{"compound": "SeO2", "space_group": "#26", "method": "PET-OMAD-S+D3(BJ) (machine-learned potential)", "volume [Å³ per atom]": 13.5, "experimental value": "SeO2 (P42/mbc): volume = 14.65 Å³/atom (173 K, diffraction)"}
{"compound": "Mo3Rh", "space_group": "#225", "method": "LDA", "density of states within about 0.2 eV of the Fermi level [states/eV per atom]": 1.834, "mean Fermi velocity [10⁵ m/s]": 2.539}
{"compound": "Ca2PdNiZn", "space_group": "#44", "method": "r2SCAN", "remark": "without LO-TO splitting", "highest zone-center phonon frequency [cm⁻¹]": 214}
{"compound": "Ti3Cu", "space_group": "#225", "system": "at the lattice parameters of Ti3Ir", "method": "HSE12s", "spin polarisation near the Fermi level [%]": -3.93, "largest spin moment on one atom [μB]": 1.728}
{"compound": "ordered W0.5Mo0.5Al5", "space_group": "#149", "method": "PBEsol", "formation energy [eV per atom]": -0.20}
{"compound": "Sn4SSeTe2", "space_group": "R-3m", "method": "LDA", "remark": "without LO-TO splitting", "highest zone-center phonon frequency [cm⁻¹]": 193}
{"compound": "HfV5Sn2", "space_group": "#115", "method": "PET-OMat-S (machine-learned potential)", "bulk modulus [GPa]": 129}
{"compound": "cubic Ca2Sn", "space_group": "Fm-3m", "method": "DD-RSH-CAM", "computed smallest direct gap [eV]": 1.142, "experimental value": "Ca2Sn (Pnma): band gap = 0.9 eV (298 K, from conductivity slope or optical absorption edge, not stated which)"}